Computed values

| formula | symmetry | case | theory | remark | result | experiment |
|---|---|---|---|---|---|---|
| Co-Ni compound Co3Ni4 | I4/mmm, tetragonal | +2.4% uniaxial strain along [001], other dimensions held | MEAM (force field) | - | strain energy Es 5.331 meV per atom; applied uniaxial stress (σ > 0 for tension) 6.348 GPa | - |
| PdSBr | C2/m, monoclinic | -1.5% biaxial strain in the (001) plane | vdW-DF-cx | - | volume per atom 21.4 Å^3/atom | - |
| Lu2Si2O7 | C2/m | at 3 GPa | DFT-LDA | - | computed VBM–CBM gap 4.56 eV | Lu2Si2O7 (C2/m) at ambient pressure: optical gap = 7.15 eV (10 K, exciton peak in synchrotron VUV luminescence excitation) |
| cadmium magnesium zinc oxide (CdMgZn3O5) | P1, triclinic | -2.4% uniaxial strain along [010] | PET-OMAD-S (machine-learned potential) | - | volume per atom 12.5 Å^3/atom | - |
| ilmenite-type ZnSnO3 | - | - | r2SCAN meta-GGA | - | unit cell dimension a 5.310 Å; c 14.08 Å; crystal density 6.727 g/cm³; mean NN distance 2.035 Å; min. O–1NN distance 2.032 Å; longest O bond length in the first coordination shell 2.294 Å | a = 5.284, c = 14.091 Å (powder, X-ray diffraction) |
| ordered Ba0.75Sr0.25Po | Pm-3m, cubic | - | vdW-DF-C09 | - | VRH shear modulus G 18.47 GPa; VRH Young's modulus 46.65 GPa; elastic modulus C11 84.21 GPa; elastic modulus C12 7.13 GPa; elastic modulus C44 10.73 GPa | - |
| potassium tin fluoride (K2SnF6) | Fm-3m, cubic | - | r2SCAN meta-GGA | - | crystal density 3.483 g/cm³; mean NN distance 2.196 Å; unit cell dimension a 8.401 Å; mean K-site bond distance (CN = 12) 2.973 Å | - |
| Kr | Fm-3m, cubic | at 2 GPa | r2SCAN+D3(BJ) | - | me* 0.40 m_0 | Kr (solid, Fm-3m) at ambient pressure: electron mass = 0.5 m_e (from Wannier series of methyl iodide impurity, impurity absorption spectra) |
| C2H6Cl5TaTe | Cmc2_1, orthorhombic | - | revPBE0 | - | computed direct gap Eg,dir 3.572 eV | - |
| Co-Ni-Au-In compound CoNi2AuIn2 | P-4m2, tetragonal | - | r2SCAN meta-GGA | not the ground state | net spin moment 0.33 μB/atom | - |
| Ga4AlAsBi4 | Imm2, orthorhombic | - | r2SCAN meta-GGA | - | volume per atom 30.1 Å^3/atom | - |
| tantalum telluride (TaTe2) | P6_3/mmc, hexagonal | - | r2SCAN meta-GGA | doubtful: it includes the strain energy of another functional's geometry | ΔHf -0.39 eV/atom | - |